According to GGA-PBEsol, barium molybdate (P2<sub>1</sub>/m) has an elastic Debye temperature of 229.8 K. In experiments on BaMoO4 (I41/a), the Debye temperature is 295 K (calorimetric, relaxation calorimetry at very low temperatures).
According to r2SCAN+D3(BJ), TiMoS2Te2 (P3m1) (remark: without LO-TO splitting) has a highest zone-center phonon frequency of 402 cm⁻¹.